{"formula": "Be3Al2Si3As8", "sg": "P-4", "case": "no spin", "xc": "DFT-HSE06", "calculated band gap [eV]": 1.66}
{"formula": "C1 O5 Sm2", "sg": "No. 15", "xc": "DFT-r2SCAN", "volume [Å³/atom]": 13.0}
{"formula": "Ga1 Na1 Se2", "sg": "No. 122", "case": "(102) surface", "xc": "DFT-r2SCAN", "surface energy [J/m2]": 0.42}
{"formula": "Cu24 O32 Pt1 Sr7", "sg": "No. 35", "xc": "r2SCAN+U", "volume [Å³/atom]": 13.2}
{"formula": "HfTe3O8", "sg": "Ia-3", "xc": "DFT-r2SCAN", "remark": "without LO-TO splitting", "highest zone-center phonon frequency [cm-1]": 886}
{"formula": "Ga2 Hf1 S2 Se2", "sg": "No. 160", "xc": "DFT-r2SCAN", "density [g/cm³]": 5.19, "energy above competing phases [meV/atom]": 6, "cohesive energy [eV/atom]": 4.45}
{"formula": "Br1 Mo3 S3", "sg": "No. 148", "case": "(21̄1̄3) surface", "xc": "DFT-r2SCAN", "surface energy [J/m2]": 0.44}
{"formula": "Li1 O4 Si1 Ti1", "sg": "No. 62", "xc": "DFT-HSE06", "calculated least direct gap [eV]": 3.03, "density [g/cm³]": 3.41, "energy above competing phases [meV/atom]": 4}
{"formula": "Ge2 Ni1", "sg": "No. 63", "xc": "DFT-r2SCAN", "shear modulus [GPa]": 15, "Young's modulus [GPa]": 43}
{"formula": "Ge1 Ni1 Zr1", "sg": "No. 189", "case": "(101̄0) surface, non-spin-polarized", "xc": "r2SCAN+rVV10", "surface energy [J/m2]": 2.28}
{"formula": "Hf1 N4 Rb1 Ti2", "sg": "No. 11", "case": "(001) surface", "xc": "DFT-r2SCAN", "work function [eV]": 2.47}
{"formula": "Li17 Mn1 N6", "sg": "No. 47", "xc": "DFT-HSE06", "calculated band gap [eV]": 0.91}
{"formula": "Nb1 Os1 Si1", "sg": "No. 62", "case": "(101) surface", "xc": "DFT-r2SCAN", "surface energy [J/m2]": 2.55}
{"formula": "Al1 Mn2 N3", "sg": "No. 8", "xc": "r2SCAN+rVV10", "net magnetic moment [μB/atom]": 0.00}
{"formula": "B1 C1 Li1", "sg": "No. 194", "xc": "HSE06+D3", "volume [Å³/atom]": 7.2}
{"formula": "Ba4 Hf2 O11 Sc2", "sg": "No. 46", "xc": "DFT-r2SCAN", "formation energy [eV/atom]": -3.52}
{"formula": "Hf1 Ir4 Sc2 Ti1", "sg": "No. 123", "xc": "DFT-r2SCAN", "shear modulus [GPa]": 87, "Young's modulus [GPa]": 226}
{"formula": "Ga2 Li2 Ni2 Si1", "sg": "No. 166", "case": "(011̄5) surface, non-spin-polarized", "xc": "DFT-PBEsol", "surface energy [J/m2]": 0.92}
{"formula": "Al1 Co1 Ga1", "sg": "No. 62", "case": "(101) surface, non-spin-polarized", "xc": "DFT-r2SCAN", "surface energy [J/m2]": 1.41}
{"formula": "Nb2O5", "sg": "P4/n", "xc": "DFT-HSE06", "calculated band gap [eV]": 3.97, "experiment": "Nb2O5 (phase not stated): band gap = 3.4 eV (approximate)"}
{"formula": "Ba1 La6 O20 P4", "sg": "No. 2", "xc": "DFT-HSE06", "remark": "without LO-TO splitting", "highest zone-center phonon frequency [cm-1]": 1107}
{"formula": "Mo1 N3 Ti1 V1", "sg": "No. 174", "case": "(112̄2) surface", "xc": "DFT-r2SCAN", "surface energy [J/m2]": 2.29}
{"formula": "C2 Ta3", "sg": "No. 186", "case": "(101̄0) surface", "xc": "DFT-r2SCAN", "surface energy [J/m2]": 2.62}
{"formula": "Cd8 In1 Mn3 Ni9", "sg": "No. 6", "xc": "DFT-r2SCAN", "formation energy [eV/atom]": 0.00}
{"formula": "O7 Sc2 Si2", "sg": "No. 92", "xc": "DFT-r2SCAN", "shear modulus [GPa]": 92, "Young's modulus [GPa]": 236, "experiment": "O7 Sc2 Si2 (beta (type C), C2/m): Young's modulus = 229 GPa (ceramic, 300 K, nanoindentation)"}
{"formula": "InRe3N6", "sg": "P-62m", "xc": "DFT-r2SCAN", "net magnetic moment [μB/atom]": 0.00}
{"formula": "Cs1 Cu2 Te4 V1", "sg": "No. 40", "case": "neutral Cu vacancy, Cu-rich chemical potentials", "xc": "DFT-r2SCAN", "formation energy [eV]": 0.98}
{"formula": "Ge3 O6 Sn1", "sg": "No. 146", "xc": "DFT-r2SCAN", "volume [Å³/atom]": 14.6}
{"formula": "Cd1 In2 P4 Si1", "sg": "No. 121", "xc": "DFT-HSE06", "calculated band gap [eV]": 2.07}
{"formula": "Al1 Mn1 O4 Sc1", "sg": "No. 62", "xc": "r2SCAN+U", "density [g/cm³]": 3.84, "energy above competing phases [meV/atom]": 75}
{"formula": "B1 N2 Na3", "sg": "No. 14", "xc": "DFT-r2SCAN", "net magnetic moment [μB/atom]": 0.00}
{"formula": "Al2 Li1 Sb1 Te2", "sg": "No. 119", "xc": "r2SCAN+D4", "formation energy [eV/atom]": -0.62}